Calculated properties

| formula | symmetry | case | method | remark | theoretical VBM–CBM gap [eV] | experiment |
|---|---|---|---|---|---|---|
| CdCu<sub>2</sub>S<sub>4</sub>Sn | Fmm2 | - | r2SCAN+rVV10 | - | 0.28 | CdCu2S4Sn (I-42m): band gap = 1.38 eV |
| AlAsGaN(11-20) | P3m1 | 8.8 Å thick | r²SCAN | - | 0.83 | - |
| SbSc<sub>3</sub>Te<sub>6</sub> | - | two-dimensional (2D) nanosheet | HSEsol | - | 1.09 | - |
| alpha-quartz GeO<sub>2</sub>(0001) | P3<sub>2</sub>21 | 5.7 Å thick | PBE0@PBE | - | 4.38 | bulk GeO2 (hexagonal, quartz type, P3121): band gap = 6.6 eV |
| Al<sub>2</sub>LaLuO<sub>6</sub> | Imm2 | - | HSE06@PBE | - | 6.40 | - |
| NbO<sub>4</sub>Ti(1 0 0) | P-42<sub>1</sub>m | 9.4 Å thick | LDA | doubtful: the gap is so narrow that the bands may be crossed or inverted | 0.07 | - |
| zincblende CSi | - | - | HSE06@PBE | - | 2.26 | band gap = 2.42 eV (3C, indirect, cryogenic temperature) |
| PbPtTi | F-43m | - | r2SCANh | - | 1.32 | - |
| rocksalt AgCl(0 0 1) | Fm-3m | 14.0 Å thick | GGA-PBE | - | 0.99 | bulk AgCl (Fm-3m): band gap = 3.2 eV (298 K) |
| YInAlGaO6 | R3 | - | PBE0@PBE | - | 5.22 | - |
| Mo<sub>3</sub>Ni<sub>2</sub> | C2/m | - | GGA-PBE | - | 0.00 | - |
| GeO<sub>8</sub>SiSn<sub>2</sub> | Immm | - | HSE | - | 2.92 | - |
| BiSb3Se2Te4 | Cm | sheet, 1 layer | r2SCAN+D3(BJ) | - | 0.90 | - |
| SeTe<sub>2</sub>Zn<sub>3</sub>(11-20) | P3m1 | 4.2 Å thick | RPBE | - | 2.78 | - |
| MoRe(10-10) | R-3m | 6.4 Å thick | LDA | - | 0.00 | bulk MoRe (phase not stated): band gap = 0 eV (a metal, no gap) |
| CoGe<sub>2</sub>IrMn<sub>2</sub>(11-20) | P-6m2 | 4.1 Å thick | GGA-PBEsol | - | 0.00 | - |
| Sb2S3 | Pnma | sheet, 1 layer | PBE0@PBE | - | 2.44 | bulk Sb2S3 (orthorhombic, Pnma): band gap = 1.7 eV (300 K) |
| H2NiO2 | P-3m1 | - | LDA | - | 0.86 | optical gap = 3.7 eV (approximate, p-type, discharged electrode material, optical absorption) |
| cinnabar HgTe | P3121 | (10-10) surface, 6.5 Å film | GGA-PBEsol | - | 0.41 | bulk HgTe (phase not stated): band gap = 0.0 eV (zero-gap material) |
| O<sub>4</sub>WZn | P2/c | - | MS2 | - | 2.96 | - |
| CO<sub>4</sub>Si(1 1 0) | C222<sub>1</sub> | 9.0 Å thick | RPBE | - | 4.89 | - |
| w-BN(11-20) | - | 5.1 Å thick | HSEsol | - | 5.31 | bulk BN (hexagonal, P63/mmc): band gap = 6.5 eV (approximate value) |
| tetragonal HfO<sub>2</sub>(1 0 0) | - | 5.4 Å thick | HSE06@PBE | - | 4.20 | bulk HfO2 (amorphous): band gap = 5.7 eV (electron energy loss spectroscopy) |
| anatase (O<sub>2</sub>Ti) | - | (1 0 0) facet, 7.5 Å thick | HSEsol | - | 3.83 | bulk O2Ti (anatase, I41/amd): band gap = 3.28 eV (commercial powder, 9 m2/g) |
| rock-salt RbH | Fm-3m | - | HSE06@PBE | - | 3.87 | optical gap = 4.91 eV (at an unstated temperature, by optical transmission) |
| Nb<sub>2</sub>S<sub>5</sub>Se<sub>5</sub>W<sub>3</sub> | Cm | - | r²SCAN | - | 0.00 | - |
| Ag4Zn2Si2S7O | P1 | - | r²SCAN | - | 2.07 | - |
| PbSSnTe | Cm | - | WC | - | 0.26 | - |
| Cs2ZnCl4 | P21/m | - | GGA-PBEsol | - | 4.54 | - |
| GeSi<sub>2</sub> | P3m1 | - | HSEsol | - | 1.04 | - |
| In<sub>2</sub>S<sub>3</sub> | R-3 | - | r²SCAN | - | 1.27 | In2S3 (beta, tetragonal, I41/amd): band gap = 2.0 eV (single crystal, optical absorption) |
| TeZn(1 1 0) | F-43m | 6.6 Å thick | GGA-PBEsol | - | 1.74 | bulk TeZn (F-43m): band gap = 2.2 eV (approximate) |